crystal	space group	case	theory	remark	result	lab value
Cd1 In3 Rh2	Fmmm	-	LDA	-	volume 20.1 Å³/atom	-
Al6 Ni1 Pt1 Rh4	I4/mmm	-	optB88-vdW	-	volume 13.8 Å³/atom	-
S4 Se2 Sn3	Cm	-	PET-OMAD-S+D3(BJ) (machine-learned potential)	-	bulk modulus 43 GPa	-
Ge3SiO8	Pmmm	-	PET-OMat-S (machine-learned potential)	-	mean lattice thermal conductivity at 300 K 27.84 W/(m K); mean lattice thermal conductivity at 300 K with a single isotope of each element 28.91 W/(m K)	-
CGe3Si	Imm2	-	r2SCAN	-	density 4.876 g/cm³; mean distance to the nearest neighbour 2.202 Å; lattice constant a 3.656 Å; lattice constant b 3.659 Å; lattice constant c 26.27 Å; mean distance from the C site to its 4 nearest neighbours 2.122 Å	-
ordered Zr₀.₅Ti₀.₅Si	P2₁/m	-	HSE06	-	density of states within about 0.2 eV of the Fermi level 0.198 states/eV per atom	-
MnB2	P63/mmc	-	SevenNet-l3i5 (machine-learned potential)	-	volume 7.6 Å³/atom	MnB2 (P6/mmm): volume = 7.93 Å³/atom (diffraction)
Cr1 Ir1 Ru5 Ti1	Amm2	-	WC	-	density of states within about 0.2 eV of the Fermi level 1.039 states/eV per atom	-
CaYZn	Cm	-	HSE06	-	computed band gap 0.00 eV	-
Ag1 Ga1 Mg2 S4	I4̄2m	-	DD-RSH-CAM	-	computed band gap 4.02 eV	-
Cd1 Mg1 S7 Zn5	Cm	-	PBEsol	-	transverse speed of sound in a polycrystal 2.660 km/s; elastic Debye temperature 325.1 K	-
β-tricalcium dinitride	-	-	MACE-MPA-0+D3(BJ) (machine-learned potential)	-	volume 17.6 Å³/atom	-
As3 Be3 H3 Mg2 Zn1	R3	-	r2SCAN	-	density of states within about 0.4 eV of the Fermi level 0.073 states/eV per atom; highest zone-centre vibration of the computed cell 1576 cm⁻¹	-
Lu1 Ru2 Si2 Y1	P4mm	-	PBEsol+DMFT	-	largest lasting moment of a d shell in the paramagnet 0.076 μB; largest instantaneous moment of a d shell 1.423 μB; mass enhancement of the quasiparticles 1.044	-
C3 Ge1 Si4	P4̄3m	ε_biax = +1% in the (001) plane, all other strains zero	PET-OMAD-S (machine-learned potential)	-	energy relative to the unstrained cell 2.860 meV/atom; mean in-plane stress, positive in tension 3.550 GPa	-
Cu2 Fe1 Pd3	P4/mmm	-	r2SCAN	-	lowest optical phonon at the zone centre (negative if imaginary) 104.5 cm⁻¹	-
Sn2PtS3Se3	Cm	+1% biaxial strain in the (001) plane	rVV10	-	volume 23.8 Å³/atom	-
Cd1 Cu2 Se1 Si1 Te3	Cm	uniaxial strain ∥ [100]: -1%	HSE06	without LO-TO splitting	top optical phonon 388 cm-1	-
ordered Cd₀.₂₅Zn₀.₇₅Se	R3m	ε_biax = +1.2% in the (112̄0) plane	r2SCAN+D3(BJ)	-	volume 24.1 Å³/atom	-
I6 Na2 Te1	P3̄1m	-	optB88-vdW	-	energy of formation -1.10 eV/atom	-
H1 N2 Sr2	C2/c	-	PBEsol	without LO-TO splitting	top optical phonon 1284 cm-1	-
Hg1 O4 W1 Zn1	Cc	-	PBEsol	-	longitudinal speed of sound in a polycrystal 3.583 km/s; transverse speed of sound in a polycrystal 1.936 km/s; elastic Debye temperature 262.9 K	-
Co1 Zr2	I4/mmm	constrained to the Ti₂Co lattice	r2SCAN	-	lowest optical phonon at the zone centre (negative if imaginary) 178.7 cm⁻¹	-
Co2 Mg1 Nb1	P4/mmm	constrained to the MgNbPt₂ lattice	AM05	doubtful	mean Fermi velocity 2.967 10⁵ m/s	-